Crystal  Space group  Case  Functional  Remark  Result  experimental value
RuLiZn₂  Fm3̄m  -  DFT-r2SCAN  -  electron-phonon coupling strength λ 0.264; 300 K electron mean free path 10.06 nm  -
LuAlSi₂  P3̄m1  -  DFT-r2SCAN  -  crystallographic density D_x 5.738 g cm⁻³; mean nearest-neighbour distance 2.549 Å; length of lattice vector a 4.078 Å; length of lattice vector c 10.37 Å; average Lu-site bond length (12 nearest neighbors) 3.068 Å  -
ZrTiPbO₂  Cmcm  -  DFT-PBEsol  -  atomic volume 15.2 Å³/atom  -
Nb₂C  P3̄m1  (101̄0) biaxial strain, ε_∥ = +2.4%, ε_⊥ = 0  DFT-r2SCAN  -  D(E) averaged from about 0.2 eV below to about 0.2 eV above E_F 0.317 states/eV per atom; mean magnitude of the group velocity on the Fermi surface 3.394 10⁵ m/s; energy relative to the unstrained structure 26.61 meV atom⁻¹; average in-plane stress (σ_xx + σ_yy)/2 (tensile > 0) 11.80 GPa  -
Ni₅Al₂  R3̄m  -  SevenNet-0 (machine-learned potential)  without LO-TO splitting  top zone-centre optical mode 341 cm⁻¹  -
CdZn₃SeTeS₂  Pmm2  -  HLE16  -  mean high-frequency relative permittivity 5.067; mean long-wavelength refractive index 2.251  -
Al₂SnTe  I4̄2d  -  DFT (LDA)  -  calculated E_g 1.11 eV  -
Mg₂AuGaSe₄  I4̄2m  -  r2SCAN+D3(BJ)  -  E_f -0.90 eV per atom  -
Sr2SeH2  I4/mmm  +6.75% shear strain between [110] and [001]  DFT (LDA)  -  energy relative to the unstrained structure 5.962 meV atom⁻¹; τ_shear 1.550 GPa  -
Ga₃BN₂P₂  P4̄m2  in the Al₃BN₂P₂ lattice  HSEsol  -  calculated E_g 1.20 eV  -
GdOH  P4/nmm  -  LDA+U  -  magnetic moment 2.33 μB/atom  -
TlBiF₄  R3̄m  -  SevenNet-l3i5 (machine-learned potential)  -  polycrystalline shear modulus in the Voigt-Reuss-Hill approximation 16.61 GPa; Young's modulus E in the Hill approximation 44.40 GPa; Hill-averaged Poisson ratio 0.337; longitudinal sound velocity v_l (polycrystalline) 3.102 km s⁻¹; polycrystalline transverse sound velocity 1.539 km s⁻¹; θ_D from elastic constants 191.7 K  -
YPd₆Sb  P4/mmm  -  r2SCAN+SOC  -  atomic volume 16.7 Å³/atom  -
SnSi3  Cm  -  HISS  -  atomic volume 23.0 Å³/atom  -
ordered GeS₀.₅Te₀.₅  R3m  under 4 GPa  rVV10  -  atomic volume 23.3 Å³/atom  -
HgCd4SSe4  R3m  -  PET-OMAD-S (machine-learned potential)  -  E_f -0.50 eV per atom  -
TaVIr2O8  Immm  -0.5% biaxial strain in the (001) plane  DFT-HSE06  -  magnetic moment 0.00 μB/atom  -
8H-SiC  -  ε_[11̄00] = +3%, uniaxial  r2SCAN+D3(BJ)-ATM  -  lowest Γ-point phonon frequency excluding acoustic modes (imaginary reported as negative) 113.2 cm⁻¹; mean high-frequency relative permittivity 6.645; mean long-wavelength refractive index 2.578  unstrained SiC (moissanite, P63mc): refractive index 2.69 (single crystal); unstrained SiC (phase not stated): electronic permittivity 6.7 (approximate)
Ti₂Cr  Cmcm  under 2 GPa  PET-OMAD-S (machine-learned potential)  -  lowest Γ-point phonon frequency excluding acoustic modes (imaginary reported as negative) 127.2 cm⁻¹  -
GaAl₃As₃Sb  R3m  -  DFT-PBEsol  -  directional harmonic mean hole mass ⟨1/m_h*⟩⁻¹ 0.160 m0; polycrystalline shear modulus in the Voigt-Reuss-Hill approximation 36.86 GPa; Young's modulus E in the Hill approximation 93.19 GPa; c11 121.2 GPa; c12 41.19 GPa  -
In₃Se  R3̄m  -  DFT-HSE06  doubtful: it includes the strain energy of another functional's geometry  E_f -0.22 eV per atom  -
HgGaAlTe3Se  P1  -  SevenNet-l3i5+D3(BJ) (machine-learned potential)  -  atomic volume 30.2 Å³/atom  -
AgAl₄  I4/mmm  -  vdW-DF3-opt1  -  calculated E_g 0.00 eV  -
CaLa₂SiN  P4/mmm  -  HISS  -  lowest Γ-point phonon frequency excluding acoustic modes (imaginary reported as negative) 80.60 cm⁻¹  -
Ba4As2ClBr  P2/m  -  DFT-PBEsol  doubtful  static dielectric constant ε_0 16.9  -
TiNiAl₂  Cmcm  -  PET-OMat-S (machine-learned potential)  -  compression modulus 130 GPa  -
Be₄Si₃CN₈  C2  -  DFT-r2SCAN  -  directional harmonic mean hole mass ⟨1/m_h*⟩⁻¹ 1.177 m0; highest Γ-point phonon frequency of the simulation cell 1050 cm⁻¹  -
Sc₂GaAlN₄  I4̄  biaxial ε_∥ = +2.4%, (001) plane  M11  -  calculated E_g 8.85 eV  -
diamond (C)  -  +2.4% uniaxial deformation along [111], cell otherwise fixed  DFT-PBEsol  -  calculated minimum direct band gap 4.995 eV  unstrained C (diamond, Fd-3m): smallest direct gap 7.4 eV (298 K)
alpha-Sn  -  biaxial ε_∥ = +1.5%, (001) plane  PET-MAD-S 1.6 (machine-learned potential)  -  atomic volume 36.1 Å³/atom  unstrained Sn (Fd-3m): volume 34.19 Å³/atom (diffraction)
TaPd₆Al  P4/mmm  -  PET-OMat-S (machine-learned potential)  -  E_f -0.60 eV per atom  -
Mg3BeO4  Cm  -  DFT-r2SCAN  -  mean Be–neighbor distance (4 nearest neighbors) 1.765 Å; mean Mg–neighbor distance (4 nearest neighbors) 1.954 Å  -